In the lab, unstrained Bi2CaMn (P4/nmm) shows a volume of 28.05 Å³/atom (diffraction). DFT-PBEsol predicts that tetragonal Bi2CaMn in P4/nmm, no. 129 ((100)-plane biaxial strain: +1.2%) has a volume per atom of 26.4 A^3/atom.

Experiment gives unstrained Fe2O9Se3 (P63/m) a volume of 14.04 Å³/atom (293 K, diffraction). DFT-PBEsol predicts that hexagonal Fe2O9Se3 in P63/m, no. 176 (uniaxially strained by +1.5% along [0001]) (remark: not the ground state) has a volume per atom of 14.2 A^3/atom.

MACE-MPA-0 (machine-learned potential) gives monoclinic scandium niobate in P21, no. 4 a volume per atom of 11.3 A^3/atom.

As measured, MgTe (P63mc) has a volume of 33.00 Å³/atom (diffraction). PET-OMAD-S (machine-learned potential) gives wurtzite magnesium telluride in P63mc, no. 186 a volume per atom of 33.3 A^3/atom.

DFT-PBEsol predicts that GaAlAs2 in P3m1 has a volume per atom of 22.7 A^3/atom.

rigid-ion Morse (force field) predicts that MgZn2O3 in Cmc21 (-1.5% biaxial strain in the (001) plane) has a volume per atom of 11.6 A^3/atom.

In experiments on InNi2 (P63/mmc), the volume is 13.56 Å³/atom (diffraction). WC gives B82 InNi2 a volume per atom of 13.6 A^3/atom.

In experiments on Nb (Im-3m), the volume is 18.07 Å³/atom (diffraction). optB88-vdW predicts that body-centered cubic niobium has a volume per atom of 18.1 A^3/atom.

PET-OMAD-S (machine-learned potential) predicts that trigonal CdS6Zn5 in P3m1, no. 156 (at p = 1 GPa) has a volume per atom of 19.8 A^3/atom.

SevenNet-l3i5 (machine-learned potential) gives tetragonal Al2LaO6Sb in I-42m, no. 121 a volume per atom of 10.9 A^3/atom.

MACE-MPA-0 (machine-learned potential) gives tetragonal ordered InSb0.5As0.5 in P-4m2, no. 115 (uniaxially strained by -1.5% along [001]) a volume per atom of 32.7 A^3/atom.

PET-OMAD-S (machine-learned potential) predicts that monoclinic Ag2AuCu2In7 in P2, no. 3 (at p = 2 GPa) has a volume per atom of 19.5 A^3/atom.